FeNi₄LiF₁₂ (I4₁md) by r2SCAN+U → density 4.39 g/cm³, energy above competing phases 13 meV/atom
RhCuSe₂ (P-3m1) by hybrid DFT (HSE06) → theoretical band gap 0.10 eV
Rh₂SrB₂ (Fddd) by DFT (PBE) → volume 15.3 Å³ per atom [lab value: volume = 15.02 Å³/atom (diffraction)]
double perovskite MgBa₂TeO₆ by DFT (r2SCAN) → net moment 0.00 μB per atom
Li₂PO₂N (Cmc2₁), gap: HSE06, wavelength: 589, thickness: 500 by an independent-particle absorption spectrum (r2SCAN, shifted to HSE06's gap) → theoretical height of the onset of absorption above the band gap 0.74 eV, spread of the onset of absorption between polarisations 0.27 eV, absorption coefficient at 589 nm 0.00 per μm, limiting solar efficiency of a film 500 nm thick 0.0 %, Abbe number 70.6
OsSnS (P2₁/c) by hybrid DFT (HSE06) → theoretical band gap 0.67 eV
NiDy₂BaO₅ (Pnma) by r2SCAN+U → spin polarisation of a current along its best direction 0.0 %, largest altermagnetic splitting 0.00 eV, mean altermagnetic splitting 0.000 eV, lead of the best altermagnetic order over the best other -0.8 meV per magnetic atom
PtKGe₂ (R-3m) by r2SCAN+rVV10 → energy of formation -0.36 eV per atom
strontium bromide (C2/m) by DFT (r2SCAN) → density 3.85 g/cm³, cohesive energy 3.88 eV/atom [lab value: SrBr2 (P4/n): cohesive energy = 271.8 kcal/mol (298 K); SrBr2 (tetragonal, P4/n): density = 4.216 g/cm³ (298 K)]
barium cerate (R-3) by DFT (r2SCAN) → theoretical band gap 2.62 eV [lab value: BaCeO3 (Pnma): optical gap = 3.1 eV (powder, onset of absorption edge, air-annealed, optical transmission)]
LiAlAsCl7 (P63mc) by hybrid DFT (HSE06) → theoretical least direct gap 4.73 eV
RhFeSbO₆ (P4₂nm) by r2SCAN+U → volume 10.9 Å³ per atom
OsTa3Se2 (P4mm) by r2SCAN+rVV10 → net moment 0.00 μB per atom
Co₂SrP₂ (I4/mmm) by DFT (PBEsol) → energy of formation -0.91 eV per atom
CuTi₂Sc₂P₄ (P-6m2) by DFT (r2SCAN) → volume 16.2 Å³ per atom
HfCrRbF₇ (Amm2) by r2SCAN+U → largest atomic moment 3.20 μB, magnetisation 0.00 T, lead of parallel spins over the best other order -9 meV per magnetic atom
V₂P₂O₇ (C2/m) by DFT (r2SCAN) → energy of formation -2.40 eV per atom
MoFeCoO₆ (P-42₁m) by r2SCAN+rVV10 → energy of formation -1.75 eV per atom
palladium dioxide (P6₃mc), start: r²SCAN by G0W0 from r2SCAN → least direct gap by G0W0 from r2SCAN 2.47 eV, excess of the least direct gap over the band gap by G0W0 from r2SCAN 0.39 eV
NbFe₂LiO₆ (Fdd2), element: Li by r2SCAN+U → mean binding energy of Li in the voids 2.67 eV per atom, mean voltage on filling with Li 2.67 V, swelling on filling with Li 0.5 %, Li atoms taken up per formula unit 0.5, energy above rivals once filled with Li 89 meV per atom
NdTaO4 (Cmcm) by DFT (PBE) (remark: 4f levels left out) → theoretical least direct gap 3.08 eV
V₅F₁₂ (P3) by r2SCAN+U → energy of formation -3.03 eV per atom
Ir₃MoLi₃ (P3m1), no spin by DFT (r2SCAN) → energy of formation -0.17 eV per atom
Be₃Cl₂F₄ (C2/c) by hybrid DFT (HSE06) → theoretical least direct gap 8.03 eV
BeSr₂N₂ (R-3m) by DFT (r2SCAN) → density 3.47 g/cm³, energy above competing phases 32 meV/atom, cohesive energy 4.35 eV/atom
FeI2 (P-3m1) by DFT (PBE) → net moment 0.00 μB per atom
double perovskite WCdBa₂O₆ by hybrid DFT (HSE06) → theoretical least direct gap 4.80 eV, theoretical band gap with spin-orbit coupling 4.52 eV, density 7.60 g/cm³, energy above competing phases -27 meV/atom
Sn₄RuLi (I4/mcm) by DFT (r2SCAN) → shear modulus 53 GPa, Young's modulus 129 GPa
Co₂ReWB₂ (Pmn2₁) by DFT (r2SCAN) → volume 9.9 Å³ per atom
Fe₂SmBaO₅ (P4/mmm) by r2SCAN+U → density 6.75 g/cm³, energy above competing phases 24 meV/atom
Bi₃PbMn₄ (P6₃/mmc) by DFT (r2SCAN) → energy of formation 0.00 eV per atom
HfCuNaS₃ (Cmcm) by DFT (r2SCAN) → mass that the first step gives off as S 3.0 %